1. Zn3Mg3Se4Te2 (P3m1): r2SCANh theoretical smallest direct gap 1.826 eV
2. TaRb3SeTe3 (R3m): DFT-LDA theoretical smallest direct gap 1.337 eV
3. LaVO4 (I41/a): optPBE-vdW theoretical smallest direct gap 3.054 eV
4. InB2N3 (P63/m), at 3 GPa: vdW-DF2 theoretical smallest direct gap 2.204 eV
5. TaNaF6 (Fm-3m): TM theoretical smallest direct gap 6.545 eV
6. HfAl2F8 (C2/m), -2% biaxial strain in the (010) plane: DFT (PBEsol) theoretical smallest direct gap 2.616 eV
7. SnCaK2O4 (P2/m): r2SCAN+D3(BJ) theoretical smallest direct gap 2.624 eV
8. C12H8N2O4 (P-1), at 2 GPa: MS0 theoretical smallest direct gap 2.835 eV
9. ZnMgCs2P2 (P-4m2): N12-SX theoretical smallest direct gap 1.525 eV
10. C2H3AgClN (P21/m), at 3 GPa: HSE06+D3 theoretical smallest direct gap 4.357 eV
11. K4Li2AlGaP4 (I222), at 6 GPa: PBE0 theoretical smallest direct gap 3.552 eV
12. C12H4P2Se2 (P-1): DFT-LDA theoretical smallest direct gap 0.687 eV
13. AlMg2SbN4 (Pmn21), uniaxial strain ∥ [001]: +1.5%: DD-PBE0 theoretical smallest direct gap 3.333 eV
14. CdMgSeTe (R3m), +2% equibiaxial strain in (10-10), other strain components zero: HSE06 hybrid DFT theoretical smallest direct gap 1.635 eV, E_strain 6.775 meV/atom, half-trace of the in-plane stress tensor (compression negative) 1.806 GPa
15. C6H12N2S4 (P-1), at 1 GPa: HSE06+D3(BJ) theoretical smallest direct gap 1.296 eV, hole eff. mass (directional harmonic avg.) 1.925 m_0
16. AgLa2As2O (C2/m), uniaxial [001] strain of +1.6%, laterally clamped: GAM theoretical smallest direct gap 0.246 eV
17. Al2InGaN4 (C2/m), uniaxial strain ∥ [001]: +1.5%: GLLB-SC theoretical smallest direct gap 4.144 eV
18. In2ZnMg3P2N8 (P1), fixed Mg3ZnGa2P2N8 cell: DFT (PBEsol) theoretical smallest direct gap 2.242 eV
19. AlAgSiTe4 (I-4), uniaxial strain ∥ [001]: +0.8%: DFT (PBEsol) theoretical smallest direct gap 1.502 eV
20. ZnS (P63mc), at 10 GPa: DFT (PBEsol) theoretical smallest direct gap 2.541 eV [experimental value: ZnS (cubic, F-43m) at ambient pressure: band gap 3.68 eV (298 K)]
21. C2F3N (P21/c), at 1.5 GPa: HSE06+D3(BJ) theoretical smallest direct gap 8.643 eV
22. Nb2SrBa3O9 (P-3m1), uniaxial [11-20] strain of +2.4%, laterally clamped: vdW-DF2 theoretical smallest direct gap 2.904 eV
23. SnMo2S2Se4 (P3m1): HSE06 hybrid DFT theoretical smallest direct gap 1.302 eV
24. AlCsSe2 (Immm), at 8 GPa: HSE06 hybrid DFT theoretical smallest direct gap 3.855 eV, optical transition energy (median) 7.612 eV
25. Be3Cd2Te5 (I-4m2): DFT (PBEsol) theoretical smallest direct gap 1.658 eV
26. CS2 (Cmce), under biaxial strain of +4.5% in the (010) plane: r2SCAN+D3(BJ) theoretical smallest direct gap 3.470 eV
27. Zr3TiS8 (R-3m), at 1 GPa: rev-vdW-DF2 theoretical smallest direct gap 0.275 eV
28. BiCs6SbS6 (R3m): DFT (PBEsol) theoretical smallest direct gap 2.171 eV
29. C4H9PO4Se (Pc): DD-r2SCANH theoretical smallest direct gap 7.121 eV
30. LiI (P63/mmc): r2SCAN+D3(BJ) theoretical smallest direct gap 5.260 eV [experimental value: LiI (NaCl structure, Fm-3m): band gap 6.1 eV]
31. C40H24S2 (P-1): MN12-SX theoretical smallest direct gap 1.255 eV [experimental value: C40H24S2 (P-1): optical gap 1.81 eV (film, UV-vis absorption onset)]
32. GaIn4B2P7 (Imm2), under biaxial strain of +1% in the (010) plane: HSE06 hybrid DFT theoretical smallest direct gap 1.037 eV, optical transition energy (median) 4.990 eV